Calculated properties

GdRu2 (space group P63/mmc) by vdW-DF3-opt2 → spin magnetic moment of Gd 6.97 Bohr magnetons, spin magnetic moment of Ru 0.13 Bohr magnetons
GdSi (space group Pnma) by HSE06+D3 → spin magnetic moment of Gd 7.19 Bohr magnetons
GdNi (space group Cmcm) by r2SCAN+D4 → spin magnetic moment of Gd 7.16 Bohr magnetons, spin magnetic moment of Ni 0.16 Bohr magnetons; vs measured: ordered moment = 0.11 μB (orthorhombic CrB type, for Ni, 25 K, Ni L2)